Task: estimate the HSE06 hybrid DFT result for GeSi$_{4}$Sn$_{3}$ (space group Pmm2) (remark: without LO-TO splitting).
Answer: top zone-centre optical mode 442 cm⁻¹

Q: What does r2SCAN meta-GGA give for Ir3In2Al (space group P4/mmm) (remark: without LO-TO splitting)?
A: The top zone-centre optical mode is 364 cm⁻¹.

Task: estimate the r2SCAN meta-GGA result for Cd$_{3}$Se$_{3}$TeZn (space group Cm) (remark: without LO-TO splitting).
Answer: top zone-centre optical mode 194 cm⁻¹

Task: estimate the HSE12s result for Au2AgIn2Sn (space group P-4m2) (-2.25% biaxial strain in the (001) plane) (remark: without LO-TO splitting).
Answer: top zone-centre optical mode 149 cm⁻¹

Q: What does HSE06 hybrid DFT give for GeNi$_{3}$Zn$_{3}$ (space group R-3m) (remark: without LO-TO splitting)?
A: The top zone-centre optical mode is 282 cm⁻¹.

Q: What does r²SCAN+rVV10 give for Ge$_{2}$Se$_{6}$Te (space group C2/m) (remark: without LO-TO splitting)?
A: The top zone-centre optical mode is 275 cm⁻¹.

Q: What does r2SCAN meta-GGA give for silver(III) oxide (space group Fdd2) (remark: without LO-TO splitting)?
A: The top zone-centre optical mode is 578 cm⁻¹.

Q: What does DFT (PBEsol) give for α-O$_{4}$Sr$_{2}$V (+3% biaxial strain in the (001) plane) (remark: without LO-TO splitting)?
A: The top zone-centre optical mode is 552 cm⁻¹.
Measurements on unstrained O4Sr2V (tetragonal K2NiF4-type, I4/mmm) find a highest zone-centre phonon of 612 cm⁻¹ (ceramic, 13 K, infrared reflectivity).